First-principles data

CaRb2Cl2Br2 in I4/mmm by PBEsol (remark: without LO-TO splitting) -> highest-frequency Γ mode without LO–TO splitting 295 cm-1
gamma-Ge3N4, +3% strain along [111], no Poisson relaxation by PBEsol (remark: without LO-TO splitting) -> highest-frequency Γ mode without LO–TO splitting 790 cm-1; vs experimental value: unstrained Ge3N4 (Fd-3m): highest zone-centre phonon 854 cm⁻¹ (polycrystal, Raman)